DFT results

| Compound | Space group | Functional | Mean atomic volume [Å^3/atom] | experiment |
|---|---|---|---|---|
| KZnAs | P4/nmm | r2SCAN+rVV10 | 23.7 | KZnAs (P63/mmc): volume = 26.43 Å³/atom (diffraction) |